GGA-PBEsol run on B2NP (space group P3m1), (11-20) surface, 4.3 Å film finished: electron affinity = 5.31 eV
LDA run on In2AlAs2Sb (space group Imm2), (100) facet, 8.5 Å film finished: electron affinity = 4.19 eV
PBE+D3(BJ) run on rhombohedral Sb2Se3, two-dimensional crystal, 1 layer finished: electron affinity = 4.79 eV [experiment: Sb2Se3 (Pnma): electron affinity = 4.15 eV]
GGA-PBEsol run on HfSiO4 (space group Cmmm), (010) facet, 9.8 Å film finished: electron affinity = 5.83 eV
LDA run on InAlAsSb (space group P2221), (110) facet, 13.1 Å film finished: electron affinity = 4.30 eV
r²SCAN+rVV10 run on C (space group Fd-3m), (110) facet, 8.8 Å film, hydrogen-capped finished: electron affinity = 0.71 eV
PBE+D3(BJ) run on InAlP2 (space group Cm), (010) facet, 4.0 Å film finished: electron affinity = 3.69 eV
GGA-PBE run on rock-salt NaBr (space group Fm-3m), (110) facet, 10.6 Å film finished: electron affinity = 2.37 eV [experiment: NaBr (Fm-3m): electron affinity = 0.4 eV (experimental parameter quoted from the review by Poole et al.)]
GGA-PBE run on beta-AgAlO2, (010) facet, 3.4 Å film finished: electron affinity = 4.46 eV
r²SCAN run on α-GeTe, (11-20) facet, 8.5 Å film finished: electron affinity = 4.07 eV [experiment: GeTe (R3m): electron affinity = 4.2 eV (2e+20 carriers per cm³, from Al-Al2O3-GeTe junction, tunnelling)]
revPBE run on In2PAs (space group P3m1), (11-20) facet, 8.4 Å film finished: electron affinity = 3.59 eV
GGA-PBEsol run on InGaSb2 (space group P3m1), (11-20) facet, 4.4 Å film finished: electron affinity = 3.82 eV
PBE+D3(BJ) run on W2S3Se (space group P2/m), sheet, 2 layers finished: electron affinity = 4.13 eV
r²SCAN+rVV10 run on SnGe3S2Se2 (space group Pm), sheet, 2 layers (remark: doubtful) finished: electron affinity = 3.76 eV
LDA run on MgZnO2 (space group R-3m), (11-20) facet, 4.6 Å film finished: electron affinity = 4.60 eV
SCAN run on InGaN2 (space group Cm), (010) facet, 5.0 Å film finished: electron affinity = 4.71 eV
PBE0@PBE run on wurtzite ZnO (space group P63mc), (10-10) surface, 11.4 Å film finished: electron affinity = 4.53 eV [experiment: electron affinity = 4.6 eV ((10-10) face)]
r²SCAN+D3(BJ) run on Al5PAs3Sb (space group Cm), (010) facet, 4.1 Å film finished: electron affinity = 3.62 eV
r²SCAN run on rutile MgF2 (space group P42/mnm), (001) surface, 6.0 Å film finished: electron affinity = 1.51 eV
r²SCAN run on NaBiS2 (space group R-3m), (11-20) surface, 4.0 Å film finished: electron affinity = 2.43 eV
PBE+D3(BJ) run on HfZrSe4 (space group P21/m), two-dimensional crystal, 1 layer finished: electron affinity = 5.08 eV
HSE06@PBE run on RbLiF2 (space group C2/c), (001) surface, 7.7 Å film finished: electron affinity = 0.76 eV
HSE run on Cd2SSe (space group P3m1), (11-20) surface, 8.6 Å film finished: electron affinity = 3.97 eV
PBE+D2 run on GaGeTe (space group R-3m), sheet, 1 layer finished: electron affinity = 4.06 eV